DFT results

| compound | symmetry | system | theory | remark | top zone-centre optical mode [cm^-1] | experiment |
|---|---|---|---|---|---|---|
| tetragonal TiPbO3 | - | biaxially strained by -0.5% in the (001) plane | PBE | without LO-TO splitting | 750 | unstrained TiPbO3 (tetragonal perovskite, P4mm): highest zone-centre phonon 626.8 cm⁻¹ (ceramic, 300 K, unpolarised Raman) |
| ordered Cd0.75Hg0.25S0.25Te0.75 | P3m1, no. 156 | - | PET-OMat-S (machine-learned potential) | without LO-TO splitting | 249 | - |
| ordered InTe0.5Se0.5 | R3m, no. 160 | - | LDA | without LO-TO splitting | 214 | - |
| In2AlAs2Sb | P3m1 | at 4 GPa | SevenNet-0 (machine-learned potential) | without LO-TO splitting | 317 | - |
| AlScO3 | R3c, no. 161 | - | rigid-ion Morse (force field) | without LO-TO splitting | 827 | - |
| ordered Hf0.4Zr0.2Ti0.4N | Imm2, no. 44 | - | PET-OMAD-S (machine-learned potential) | without LO-TO splitting | 575 | - |
| GeSi2 | I-4m2 | -1% uniaxial strain along [001] | PBE | without LO-TO splitting | 471 | - |
| ordered Ga0.5Al0.5N | P3m1, no. 156 | biaxially strained by +3% in the (0001) plane | PBEsol | without LO-TO splitting | 793 | - |
| SiO2 | P6_322, no. 182 | biaxially strained by +2.4% in the (0001) plane | PBE | without LO-TO splitting | 1224 | unstrained SiO2 (P42/mnm): highest zone-centre phonon 966.2 cm⁻¹ (Raman) |
| wurtzite AlN | P6_3mc, no. 186 | - | PBE+D4 | without LO-TO splitting | 727 | AlN (F-43m): highest zone-centre phonon 646 cm⁻¹ (film, infrared spectroscopic ellipsometry) |
| cadmoselite (CdSe) | - | - | PET-OMAD-S (machine-learned potential) | without LO-TO splitting | 184 | - |
| HfNbTiO6 | Imm2 | - | MACE-MPA-0 (machine-learned potential) | without LO-TO splitting | 620 | - |
| AlY4N5 | C2/m, no. 12 | - | MACE-MPA-0 (machine-learned potential) | without LO-TO splitting | 576 | - |
| PdPtGe2 | Pmc2_1, no. 26 | - | SevenNet-l3i5 (machine-learned potential) | without LO-TO splitting | 211 | - |
| ordered AlSe0.5S0.5 | - | 2D sheet | PET-MAD-S 1.6+D3(BJ) (machine-learned potential) | without LO-TO splitting | 459 | - |
| Ga5AlAs6 | R3 | - | PET-OMat-S (machine-learned potential) | without LO-TO splitting | 337 | - |
| InTe | C2/m, no. 12 | - | PBE+D3(BJ) | without LO-TO splitting | 181 | - |
| Se2S | C2, no. 5 | biaxially strained by -3% in the (001) plane | PBE+D3(BJ) | without LO-TO splitting | 296 | - |
| ordered Si0.5Ge0.5 | R-3m, no. 166 | biaxially strained by -0.5% in the (0001) plane | PBEsol | without LO-TO splitting | 470 | Si0.5Ge0.5 (diamond-type random alloy, Fd-3m): highest zone-centre phonon 490 cm⁻¹ (film, 300 K, Raman scattering) |
| ordered Hg0.25Zn0.75Se0.5Te0.5 | Pmm2, no. 25 | - | Stillinger-Weber (force field) | without LO-TO splitting | 308 | - |
| TiSiO4 | P-6m2, no. 187 | ε = +3% along [1-100], all other strain components zero | rigid-ion Morse (force field) | without LO-TO splitting | 1020 | - |
| KInTe2 | I4/mcm | - | PBEsol | without LO-TO splitting | 184 | - |
| IrTiSr2O6 | P4/mmm, no. 123 | - | MACE-MPA-0 (machine-learned potential) | without LO-TO splitting | 722 | - |
| AlCoRuNb | P4mm, no. 99 | biaxially strained by -2.4% in the (001) plane | SevenNet-0 (machine-learned potential) | doubtful: it relaxed to a cell whose proportions differ from the given one's by over 8%; without LO-TO splitting | 319 | - |
| Zn2HgCd3Te6 | P3m1, no. 156 | - | PET-MAD-S 1.6 (machine-learned potential) | without LO-TO splitting | 191 | - |
| ordered Al0.25Ga0.75BNSb | P-6m2, no. 187 | - | PET-OMAD-S+D3(BJ) (machine-learned potential) | without LO-TO splitting | 935 | - |
| ordered HgS0.5Te0.5 | P3m1, no. 156 | biaxially strained by +1% in the (0001) plane, cell otherwise fixed | PBEsol | without LO-TO splitting | 230 | - |
| rhombohedral Sb | R-3m | - | PBEsol | without LO-TO splitting | 140 | highest zone-centre phonon 150 cm⁻¹ (at room temperature, by Raman spectroscopy, on crystalline antimony of 99.999% purity) |
| rock-salt NbC | - | - | optB86b-vdW | without LO-TO splitting | 532 | zone-centre TO phonon 17 THz (zone-centre optical mode, TO and LO not distinguished) |
| B2 GaIr | - | - | PBE | without LO-TO splitting | 167 | - |
| ZrAlB4 | Pmmm | -1% biaxial strain in the (001) plane | PBE | without LO-TO splitting | 935 | - |
| CsBrF6 | R-3, no. 148 | - | vdW-DF-C09 | without LO-TO splitting | 522 | highest zone-centre phonon 562 cm⁻¹ (powder, Raman) |